First-principles data

r2SCAN predicts that NaW₂O₅(AsO₄) (space group P2₁2₁2₁) has an atomic volume of 13.6 Å³ per atom.

r2SCAN+rVV10 gives LiLa₆Cu₅Bi₈ (space group I4̄) an atomic volume of 25.4 Å³ per atom.

r2SCAN gives MgRhGa₂ (space group P2₁/c) an atomic volume of 16.2 Å³ per atom.

r2SCAN predicts that LiSrCdInSe4 (space group I-4) has an atomic volume of 27.0 Å³ per atom.

HSE06 predicts that LiGeSi₇ (space group P4̄3m) has an atomic volume of 18.7 Å³ per atom.

r2SCAN gives Ba7LaCo3FeMo4O24 (space group R3m) an atomic volume of 13.0 Å³ per atom.

r2SCAN gives Pb2YTaO6 (space group C2/c) an atomic volume of 14.5 Å³ per atom.

r2SCAN+rVV10 predicts that GeS2 (space group Ibam) has an atomic volume of 25.8 Å³ per atom. Measurements on GeS2 (I-42d) find a volume of 22.88 Å³/atom (diffraction).

PBEsol gives CoNiSi₂ (space group P2₁) an atomic volume of 10.8 Å³ per atom.

r2SCAN+rVV10 predicts that AgGe₃Te₄ (space group Pm) has an atomic volume of 25.7 Å³ per atom.

r2SCAN gives Nd₂HfBO₂N₃ (space group Pnma) an atomic volume of 12.8 Å³ per atom.

r2SCAN+U gives copper niobate (CuNb₂O₆) (space group I222) an atomic volume of 11.9 Å³ per atom. In experiments on CuNb2O6 (Pbcn), the volume is 11.26 Å³/atom (diffraction).

HSE06 predicts that Ti₈Ge₁₆O₄₇Se (space group P1) has an atomic volume of 13.1 Å³ per atom.

r2SCAN+U gives CrMoO₄ (space group C2/m) an atomic volume of 12.3 Å³ per atom.

r2SCAN gives UPt₆Sn (space group P4/mmm) an atomic volume of 17.1 Å³ per atom.

r2SCAN predicts that Ni₁₈Ge₇Si₂ (space group R3m) has an atomic volume of 11.6 Å³ per atom.